Computed values

Q: What does PBE give for the NbLuO4 (001) surface (space group P2/c, No. 13) (10.5 Å slab)?
A: The calculated smallest direct gap is 3.282 eV.

Q: What does PBEsol give for the B1 AlN (001) surface (10.1 Å slab)?
A: The calculated smallest direct gap is 3.378 eV.
In the lab, AlN (F-43m) shows a smallest direct gap of 5.93 eV (film, spectroscopic ellipsometry).

Q: What does revTPSS give for the phenacite-type Ge3N4 (0001) surface (7.8 Å slab)?
A: The calculated smallest direct gap is 0.756 eV.

Task: estimate the HSE06 result for ordered W0.5Mo0.5Se2 (space group Pmma, No. 51).
Answer: calculated smallest direct gap 1.614 eV
When W0.5Mo0.5Se2 (alloy, P63/mmc) is measured, the smallest direct gap is 1.56 eV (optical absorption at room temperature).

Task: estimate the HSE06@PBE result for the (11-20) surface of CuPt-ordered InGaP2 (space group R3m) (4.0 Å film).
Answer: calculated smallest direct gap 2.760 eV
Experiment gives bulk Ga0.5In0.5P (CuPt-ordered, R3m) a band gap of 1.85 eV (298 K, ordered alloy, smallest gap observed).

Task: estimate the HSE06@PBE result for the (110) surface of zinc-blende SiGe (space group F-43m) (17.7 Å film, hydrogen-capped).
Answer: calculated smallest direct gap 1.413 eV

Task: estimate the LDA result for the Ca2SbCl (11-20) surface (space group P3m1, No. 156) (6.9 Å slab).
Answer: calculated smallest direct gap 0.919 eV

Q: What does PBE give for the NaCl-type BaTe (110) surface (19.7 Å slab)?
A: The calculated smallest direct gap is 1.295 eV.

Q: What does HSE06@PBE give for the rutile SnO2 (100) surface (space group P42/mnm, No. 136) (14.5 Å slab)?
A: The calculated smallest direct gap is 2.710 eV.
In the lab, bulk SnO2 (P42/mnm) shows a band gap of 3.6 eV (bulk).

Task: estimate the HSE03 result for the BiTlTe2 (10-10) surface (space group R-3m, No. 166) (7.9 Å slab) (remark: doubtful: the step to a band edge, which was taken from another method's bands, may not hold here).
Answer: calculated smallest direct gap 0.397 eV

Task: estimate the PBEsol result for the (010) surface of In3PSb2 (space group Imm2) (20.1 Å film).
Answer: calculated smallest direct gap 0.192 eV

Q: What does r2SCAN+rVV10 give for a two-dimensional (2D) nanosheet of MoSeTe (space group P63mc, No. 186) (1-layer)?
A: The calculated smallest direct gap is 1.422 eV.